MnRuZn4 [P4/mmm, #123]; DFT (r2SCAN) (remark: doubtful: it relaxed to a cell whose proportions differ from the given one's by over 8%); elastic modulus C13 101.0 GPa; elastic modulus C33 140.7 GPa; elastic modulus C44 84.80 GPa; maximum spin magnetic moment on a single atom 3.975 Bohr magnetons; isotropic Poisson ratio (VRH) 0.323; polycrystalline longitudinal sound velocity 4.526 km/s
BaFeRuO6 [P312, #149]; hybrid DFT (HSE06) (remark: doubtful); net magnetization 0.00 μ_B/atom
V6IrNi [Pm-3]; hybrid DFT (HSE06); near-Fermi-level density of states (DOS, window half-width ≈ 0.2 eV) 0.699 states/eV per atom; G_Hill 118.0 GPa; E_VRH 305.3 GPa; elastic modulus C11 458.9 GPa; elastic modulus C12 140.3 GPa; elastic modulus C44 96.35 GPa
silver orthotellurate [R-3, #148]; DFT (r2SCAN); volume 14.3 A^3/atom
C15 TaCr2; PBEsol+DMFT; maximum PM-phase persistent d-shell moment 0.213 Bohr magnetons; largest instantaneous d-electron local moment 1.973 Bohr magnetons; quasiparticle mass renormalization 1.219
LiO [P42/mnm]; DFT (r2SCAN); volume 9.6 A^3/atom; vs observed: LiO (P63/mmc): volume 8.47 Å³/atom (diffraction)
MgZr3 [I4/mmm, #139]; hybrid DFT (HSE06); volume 22.5 A^3/atom
Cd3Sc3Sb3SeS2 [Cm]; DFT (LDA); average electron effective mass 0.19 m_0
Ag2InScO4 [P-3m1, #164]; DFT (r2SCAN); volume 14.3 A^3/atom
Ti3MnFe2 [P4/mmm, #123]; DFT (r2SCAN); net magnetization 0.10 μ_B/atom
MgCd2S3 [P-3m1]; DFT (r2SCAN); lattice parameter a 3.800 Å; c lattice constant 9.327 Å; D_calc 4.915 g/cm3; avg. NN distance r_NN 2.672 Å; shortest bond length from Mg to its first coordination sphere 2.631 Å; longest Mg–neighbour distance in the first coordination sphere 2.631 Å
ruthenium(IV) oxide [P4_2/mnm, #136], +1.5% uniaxial strain along [100]; HSE12s; computed band-gap energy 0.00 eV; vs observed: unstrained RuO2 (rutile, P42/mnm): band gap 0 eV (metallic, no gap)
Nb4CN [C2/m]; hybrid DFT (HSE06); near-Fermi-level density of states (DOS, window half-width ≈ 0.2 eV) 0.375 states/eV per atom
BeZnGe2As4 [I-4, #82]; DFT (PBEsol) (remark: doubtful); low-frequency dielectric constant 15.9
Mg3Ru2Ag [P4/mmm, #123]; r²SCAN+rVV10; volume 16.1 A^3/atom
CdPbF6 [R-3], +3% biaxial strain in the (0001) plane; DFT (PBEsol); volume 16.9 A^3/atom
CuY2ScN [P4/mmm, #123]; r²SCAN+D3(BJ)-ATM; volume 19.5 A^3/atom
C11b Ti2Pd; optB86b-vdW; formation enthalpy -0.46 eV atom⁻¹
Pt5AgSi [P4/mmm]; PET-OMat-S (machine-learned potential); volume 16.0 A^3/atom
CaAuSb [P6_3mc, #186], +2.4% uniaxial strain along [1-100], other dimensions held; revTPSS; near-Fermi-level density of states (DOS, window half-width ≈ 0.2 eV) 0.075 states/eV per atom
KNa2MgH5 [Immm, #71]; r²SCAN+D4; volume 13.7 A^3/atom
cadmium cyanamide [R-3m, #166], +1.5% uniaxial strain along [11-20]; DFT (r2SCAN); volume 13.3 A^3/atom; vs observed: unstrained CdCN2 (R-3m): volume 13.10 Å³/atom (diffraction)
Ta7Ir [I4/mmm, #139]; hybrid DFT (HSE06); wavenumber of the lowest-lying optical phonon at the Brillouin zone centre (negative if imaginary) 110.2 cm^-1
HgPb3STe3 [R3m, #160]; DFT (PBEsol); average electron effective mass 0.42 m_0